## InGaAlAs3 in Pmm2
DFT (LDA) results
volumetric mass density: 5.053 g/cm^3
nearest-neighbor distance averaged over all atoms: 2.461 angstrom

## rutile GeO2, +3% shear strain between [110] and [001]
PET-OMat-S+D3(BJ) (machine-learned potential) results
energy difference ΔE with respect to the unstrained lattice: 3.796 meV/atom
shear stress τ: 4.175 GPa

## AgO in P21/c, +0.8% biaxial strain in the (001) plane
DFT-PBE results
mean atomic volume: 14.4 Å^3/atom
experiment: unstrained AgO (P21/c): volume = 13.33 Å³/atom (diffraction)

## Cu2ScAlO4 in C2/m, No. 12, +0.5% uniaxial strain along [010]
DFT-r2SCAN results
distance from copper to the furthest atom in its first coordination sphere: 1.847 angstrom
mean transverse normal strain: -0.097 %

## Cd2SnSe2Te in P3m1, No. 156, at 1.5 GPa
DFT-PBEsol results
DOS within ~0.2 eV of EF: 0.126 states/eV per atom

## ZrTaC2 in P4/mmm, No. 123
DFT-PBEsol results
DOS within ~0.2 eV of EF: 0.284 states/eV per atom
avg. Fermi velocity vF: 7.512 10⁵ m/s

## cubic SrTiO3, at 12 GPa
DFT-PBEsol results
remark: without LO-TO splitting
ω_max(Γ): 604 cm-1
experiment: SrTiO3 (cubic perovskite, Pm-3m) at ambient pressure: highest zone-centre phonon = 546 cm⁻¹ (earlier experimental reports)

## C11b WSi2
PBE+SOC results
computed band gap: 0.00 eV
experiment: WSi2 (hexagonal, P6222): band gap = 0.4 eV (film, thermal gap from intrinsic region above 800 K, metastable phase, sheet resistivity vs temperature)

## rutile MgF2 in P4_2/mnm, No. 136
PBE0@PBE results
computed band gap: 9.87 eV
experiment: optical gap = 11.8 eV (single crystal, approximate one-photon absorption edge)

## GeAs2S2Te2 in Imm2, No. 44
PET-OMat-S (machine-learned potential) results
remark: without LO-TO splitting
ω_max(Γ): 322 cm-1

## CdHgMg2Se4 in Pmm2, No. 25, +1.5% shear strain between [010] and [100]
HSE06@PBE results
computed band gap: 1.74 eV

## CsRbCd2F6 in Fm-3m, -2% uniaxial strain along [111]
PW91 results
energy difference ΔE with respect to the unstrained lattice: 1.346 meV/atom
uniaxial tensile stress (negative in compression): -1.150 GPa

## AgAl in R-3m, started as CuPt type
DFT-PBE results
remark: doubtful
avg. Fermi velocity vF: 9.565 10⁵ m/s

## TiRuCN in R3m, No. 160
DFT-r2SCAN results
mean atomic volume: 10.1 Å^3/atom

## Rb2Zr2O5 in P4/mmm
DFT-PBE results
mean atomic volume: 17.3 Å^3/atom

## Mg2AgCd in Fm-3m, No. 225, at 2 GPa
WC results
mean atomic volume: 18.4 Å^3/atom

## BiSbSe3, free-standing 2D crystal, -1% biaxial strain in its plane
DFT-PBE results
VBM depth below vacuum: 5.65 eV

## Zn4WO7 in F-43m, No. 216
DFT-PBEsol results
mean atomic volume: 13.0 Å^3/atom

## ZnGeN2 in P2_1/c, No. 14
DFT (LDA) results
remark: doubtful: it includes the strain energy of another functional's geometry
energy per atom referenced to the Pna21 structure: 84.34 meV/atom

## PtNiSi2 in Pmc2_1, No. 26, +0.8% biaxial strain in the (010) plane
CHGNet 0.3.0 (machine-learned potential) results
mean atomic volume: 13.9 Å^3/atom

## HfTa2NbO8 in Imm2, No. 44, -2% uniaxial strain along [010]
DFT-r2SCAN results
DOS within ~0.4 eV of EF: 0.293 states/eV per atom
energy difference ΔE with respect to the unstrained lattice: 6.024 meV/atom
uniaxial tensile stress (negative in compression): -7.547 GPa

## KSbO2 in R-3m
DFT-PBEsol results
remark: without LO-TO splitting
ω_max(Γ): 383 cm-1

## KNi2Se2 in I4/mmm, No. 139, +2% biaxial strain in the (001) plane
DFT-PBEsol results
perpendicular strain ε⊥ along the (001) normal: -2.805 %

## CaCuP in P6_3/mmc, No. 194, -1.5% uniaxial strain along [0001]
DFT-r2SCAN results
mean transverse normal strain: 0.245 %